Task: estimate the GGA-PBEsol result for ordered Al₀.₈Ga₀.₂Sb (space group I4̄).
Answer: calculated Eg 1.03 eV
Experiment gives Al0.8Ga0.2Sb (alloy, F-43m) a band gap of 1.49 eV (300 K, cast ingot, p-type 8.6e17 to 2.8e18 cm-3, optical).

Task: estimate the GGA-PBEsol result for beryllium diphosphide (space group P2₁/c) (at p = 2.5 GPa) (remark: doubtful).
Answer: CBM effective mass 0.44 m_0

Task: estimate the HSE06 result for ordered Cs₀.₅K₂.₅P (space group P3m1) (lattice fixed to that of RbK₅P₂).
Answer: calculated minimum direct band gap 0.960 eV and orientationally averaged effective hole mass (harmonic average) 1.954 m_0

Task: estimate the r²SCAN result for MoNbSi₄Ti₂ (space group Pmmm).
Answer: E_f -0.39 eV atom⁻¹

Q: What does GGA-PBEsol give for Cd₆MnTe₇ (space group R3m)?
A: The net magnetic moment μ is 0.36 μB per atom.

Q: What does HSE06 give for Al₂AsBN₂ (space group P3m1)?
A: The calculated minimum direct band gap is 1.387 eV and the optical transition energy (median) is 7.737 eV.

Q: What does PET-OMat-S (machine-learned potential) give for InO₃Sn (space group P3̄1m) (under biaxial strain of -1.6% in the (0001) plane)?
A: The E_strain is 4.428 meV per atom and the average of the two in-plane principal stresses (tension taken as positive) is -2.558 GPa.

Q: What does r2SCAN0 give for Cd₂Mg₂Se₅Zn (space group Imm2) (lattice fixed to that of Mg₂Cd₂ZnS₅)?
A: The strong-absorption edge at α = 10 × 10⁴ cm⁻¹ is 4.698 eV, the reflectivity R(λ = 589 nm) is 14.51 %, the real part of the complex refractive index at 589 nm is 2.231, the absorption index k at 589 nm is 0.000, the real part of the complex refractive index at 193 nm is 2.873 and the absorption index k at 193 nm is 0.805.

Q: What does GGA-PBEsol give for MgGeN2 (space group R-3m) (+1% uniaxial strain along [1-100])?
A: The calculated minimum direct band gap is 2.777 eV.
In the lab, MgGeN2 (Pna21) shows a band gap of 4.28 eV (film, optical transmittance).

Task: estimate the GGA-PBEsol result for Mn4PtPd2Ni3 (space group P4mm) (remark: without LO-TO splitting).
Answer: highest optical phonon frequency at Γ 255 1/cm

Task: estimate the GLLB-SC result for Mg2Cd5STe6 (space group Cm).
Answer: orientationally averaged effective hole mass (harmonic average) 0.479 m_0

Task: estimate the N12 result for Li3NpS4 (space group Fmmm) (remark: doubtful: it includes the strain energy of another functional's geometry).
Answer: E_f -1.16 eV atom⁻¹

Task: estimate the GFN1-xTB (tight binding) result for Ag7Al (space group P-1) (remark: without LO-TO splitting).
Answer: highest optical phonon frequency at Γ 175 1/cm

Q: What does r²SCAN give for magnesium metasilicate post-perovskite (uniaxially strained by +1.2% along [100])?
A: The E_strain is 2.029 meV per atom and the uniaxial normal stress (compression negative) is 7.104 GPa.

Q: What does r2SCAN+D3(BJ) give for C₂N₂Te₂ (space group P2₁2₁2₁) (at p = 4 GPa)?
A: The CBM effective mass is 1.28 m_0.

Task: estimate the r²SCAN result for AlGaTeSSe (space group Pc) (+3.38% shear strain between [100] and [010]).
Answer: CBM effective mass 0.87 m_0